Simulation summary

trigonal CaLiMgNaP$_{2}$ (P3m1, no. 156) was studied in r²SCAN, where its calculated smallest direct band-gap energy E$_{g}$,dir equals 2.18 eV.
Within HSE06, tetragonal BeCd$_{4}$Se$_{5}$ (I$\bar{4}$, no. 82) is found to have a calculated smallest direct band-gap energy E$_{g}$,dir of 1.97 eV and a calculated band gap with SOC of 1.83 eV.
CsBr2Cl (P63/mmc) was studied in HSE06+D3, where its calculated smallest direct band-gap energy E$_{g}$,dir equals 2.52 eV, its calculated band gap with SOC equals 2.48 eV, its ρ equals 4.25 g/cm³ and its energy relative to competing phases equals 83 meV per atom.
Within HSE06, orthorhombic NiO$_{4}$S (Cmcm, no. 63) is found to have a calculated smallest direct band-gap energy E$_{g}$,dir of 5.28 eV.
Within HSE06, GdB3O6 (P-1) is found to have a calculated smallest direct band-gap energy E$_{g}$,dir of 7.46 eV, a ρ of 4.05 g/cm³ and an energy relative to competing phases of 38 meV per atom.
orthorhombic ClK$_{2}$NaSe$_{2}$Te (Amm2, no. 38) was studied in r2SCAN+rVV10, where its calculated smallest direct band-gap energy E$_{g}$,dir equals 1.17 eV.
Within HSE06, tetragonal O$_{4}$SnSr$_{2}$ (P4$_{2}$/ncm, no. 138) is found to have a calculated smallest direct band-gap energy E$_{g}$,dir of 4.57 eV. Experimentally, O4SnSr2 (Cmce) has an optical gap of 4.6 eV (roughly, at an unstated temperature, by optical absorption).
Within HSE06, IrSCl (P63mc) is found to have a calculated smallest direct band-gap energy E$_{g}$,dir of 2.91 eV.
LaYGa2O6 (Pmc21) was studied in HSE06, where its calculated smallest direct band-gap energy E$_{g}$,dir equals 5.63 eV, its ρ equals 6.74 g/cm³ and its energy relative to competing phases equals 54 meV per atom.
triclinic BBe$_{2}$CN$_{3}$O (P1, no. 1) was studied in HSE06, where its calculated smallest direct band-gap energy E$_{g}$,dir equals 4.75 eV.
Within r²SCAN, 3C-CSi is found to have a calculated smallest direct band-gap energy E$_{g}$,dir of 5.06 eV. Measurements on it find a smallest direct gap of 6.0 eV (cubic, 300 K).
Within HSE06, Ca2Fe2N3 (C2/m) is found to have a calculated smallest direct band-gap energy E$_{g}$,dir of 1.59 eV.